Calculated properties

Formula; Symmetry; observed; Theory; Result
RbLaS2; R-3m; volume = 30.54 Å³/atom (293 K, diffraction); PET-OMAD-S (machine-learned potential); cell volume per atom 29.7 Å^3/atom
hcp lithium metal; -; -; r2SCAN; "basal-plane resistivity scaling figure of merit (ρ0λ) 10.10 10⁻¹⁶ Ω m²; product of resistivity and electron mean free path along the c direction 9.535 10⁻¹⁶ Ω m²"